Calculated properties

* YRu (#221), -2.25% uniaxial strain along [111]: r²SCAN mean atomic volume 19 Å³ per atom
* BaCu₂S₂ (#139), -0.75% uniaxial strain along [110]: vdW-DF-cx mean atomic volume 19 Å³ per atom; vs observed: unstrained BaCu2S2 (Pnma): volume 19.67 Å³/atom (diffraction)
* RhSbS (#31), -1.5% uniaxial strain along [100]: r²SCAN mean density of states in a window of roughly ±0.2 eV centred on E_F 0.027 states/eV per atom, elastic strain energy 1.938 meV per atom, uniaxial tensile stress (negative in compression) -2.039 GPa
* Ta₄Rh (#87), -3% biaxial strain in the (001) plane: PET-MAD-S 1.6 (machine-learned potential) elastic strain energy 21.46 meV per atom, average in-plane stress (σ_xx + σ_yy)/2 (tensile > 0) -7.129 GPa
* C12H24MnN6O2S4 (P21/c), at 4 GPa: LDA+U maximum spin magnetic moment on a single atom 4.426 μB
* Ir6Al5Si (Cmmm), on the lattice of Co6Al5Si: HSEsol mean density of states in a window of roughly ±0.4 eV centred on E_F 0.359 states/eV per atom
* CoMn (#156), -1.2% biaxial strain in the (10-10) plane: CHGNet 0.3.0 (machine-learned potential) elastic strain energy 2.755 meV per atom, average in-plane stress (σ_xx + σ_yy)/2 (tensile > 0) -3.583 GPa
* HfTa₂SiC₄ (#156): MN12-SX calculated energy gap 0.0 eV
* Cs₄Ca₂Cl₄IBr₃ (#38), +0.5% uniaxial strain along [010]: HSE a-axis length 7.704 Å, length of lattice vector b 7.759 Å, c 18.55 Å, theoretical density 3.355 g cm⁻³, ⟨d_NN⟩ 3.080 Å, smallest first-neighbour distance of chlorine 2.730 Å
* GdBi2O4Cl (P4/mmm), -3% biaxial strain in the (001) plane: HSE (remark: without LO-TO splitting) highest phonon wavenumber at q = 0 (without LO–TO splitting) 580 cm^-1
* SrCaPtCuAl4 (C2), C2 order: PET-OMAD-S (machine-learned potential) v_t (polycrystal) 2.750 km s⁻¹, θ_D^el 332.1 K
* BaOsGeO6 (P312): SevenNet-l3i5 (machine-learned potential) lowest optical phonon frequency at Γ (imaginary shown as negative) 84.00 cm^-1
* Al₄TeSe₅ (#5): GW (G0W0 from HSE06) calculated energy gap 2.1 eV
* Ru₃Pd₃Al₅Sn (#35), -1% biaxial strain in the (001) plane: r²SCAN maximum first-shell bond length around aluminum 3.251 Å, out-of-plane strain ε_⊥ for the (001) orientation 0.917 %
* BaTeCl6 (C2): DD-r²SCANH calculated min. direct gap 3.686 eV
* H₆InGaN₂F₆ (#8), +2% biaxial strain in the (001) plane, other dimensions held: r²SCAN calculated energy gap 5.5 eV
* HfB12 (Fm-3m): GGA-PBEsol Poisson's ratio from the Hill-averaged bulk and shear moduli 0.171, polycrystalline longitudinal sound velocity 10.03 km s⁻¹, v_t (polycrystal) 6.319 km s⁻¹, θ_D^el 1051 K
* CaAuBi (#186): GGA-PBEsol reflectance at 589 nm 54.56 %, refractive index at a wavelength of 589 nm 4.547, extinction coefficient κ (λ = 589 nm) 3.042, refractive index at a wavelength of 193 nm 1.089, extinction coefficient κ (λ = 193 nm) 2.098
* C₅H₄N₂O₃S₂ (#2), at 1.5 GPa: r²SCAN+D3(BJ) (remark: without LO-TO splitting) highest phonon wavenumber at q = 0 (without LO–TO splitting) 3542 cm^-1
* Mn₃Cr₅ (#229): AM05 (remark: doubtful: it includes the strain energy of another functional's geometry) enthalpy of formation 0.0 eV/atom
* Fe₂GaC (#194): GGA-PBEsol (remark: not the ground state) mean density of states in a window of roughly ±0.2 eV centred on E_F 0.759 states/eV per atom, spin polarisation in the vicinity of the Fermi level -37.55 %, Voigt–Reuss–Hill shear modulus 66.50 GPa, Young's modulus (Voigt–Reuss–Hill average) 180.0 GPa, elastic tensor component C11 283.8 GPa, elastic tensor component C12 160.0 GPa
* W2Pt2AlCu (P21/m), -1% biaxial strain in the (001) plane: mBEEF mean density of states in a window of roughly ±0.4 eV centred on E_F 0.499 states/eV per atom
* TiC (#187): PET-MAD-S 1.6 (machine-learned potential) enthalpy of formation -0.3 eV/atom; vs observed: TiC (NaCl type, Fm-3m): formation enthalpy -185 kJ/mol (298 K)
* R-Nb₂O₅ (#12), +0.75% biaxial strain in the (100) plane: HSE maximum first-shell bond length around oxygen 2.170 Å
* W₃Se₂Te₄ (#156), +1.6% uniaxial strain along [1-100]: LDA (remark: doubtful: the gap is so narrow that the bands may be inverted) directional harmonic mean hole mass ⟨1/m_h*⟩⁻¹ 0.641 m_0
* C₃H₃IN₂O₃ (#11): r²SCAN+D3(BJ) mean atomic volume 13 Å³ per atom
* Mn3CoIn4 (P4/mmm): rSCAN mean density of states in a window of roughly ±0.2 eV centred on E_F 0.612 states/eV per atom, spin polarisation in the vicinity of the Fermi level -41.79 %, maximum spin magnetic moment on a single atom 3.425 μB
* SnSi3 (Pmmn): r²SCAN a-axis length 4.029 Å, length of lattice vector b 8.074 Å, c 5.747 Å, theoretical density 3.605 g cm⁻³, ⟨d_NN⟩ 2.401 Å
* Sn₄C₂AsSe (#187): LDA mean density of states in a window of roughly ±0.2 eV centred on E_F 0.241 states/eV per atom
* LaY₂Co₄Ga₂ (#12): TASK net magnetic moment μ 0.6 μB/atom
* Ag₂SnBi (#156): SevenNet-l3i5 (machine-learned potential) (remark: without LO-TO splitting) highest phonon wavenumber at q = 0 (without LO–TO splitting) 165 cm^-1
* GaAlBP₃ (#8), on the lattice of GaAlBAs3: r²SCAN directional harmonic mean hole mass ⟨1/m_h*⟩⁻¹ 0.254 m_0, Voigt–Reuss–Hill shear modulus 60.12 GPa, Young's modulus (Voigt–Reuss–Hill average) 134.9 GPa, Poisson's ratio from the Hill-averaged bulk and shear moduli 0.122, polycrystalline longitudinal sound velocity 7.008 km s⁻¹